With PET-OMat-S (machine-learned potential), we obtain for Ca$_2$PdRh (Fm$\bar{3}$m, cubic) a volume of 21.0 Å³ per atom. Calculations on NbW$_2$Au$_3$ (P4/mmm, tetragonal) with DFT (r2SCAN) yield a volume of 16.6 Å³ per atom. Calculations on WCu$_3$ (Pm$\bar{3}$m, cubic) with DFT (r2SCAN) yield a volume of 12.9 Å³ per atom. Calculations on WO3 (Pbcm) with WC yield a volume of 13.9 Å³ per atom. In experiments on WO3 (P21/c), the volume is 13.24 Å³/atom (diffraction). With MS0, we obtain for Hf2Sn (P63/mmc) a volume of 20.8 Å³ per atom. Calculations on TaVMoRu (P4mm, tetragonal) ((100)-plane biaxial strain: +1%) with PET-MAD-S 1.6 (machine-learned potential) yield a volume of 15.3 Å³ per atom. With rigid-ion Morse (force field), we obtain for MgZnO2 (I41/amd) (-0.8% uniaxial strain along [001]) a volume of 9.3 Å³ per atom. With optB88-vdW, we obtain for tetragonal LaVO4 (I41/amd) a volume of 15.5 Å³ per atom. In experiments on LaVO4 (P21/c), the volume is 13.90 Å³/atom (293 K, diffraction).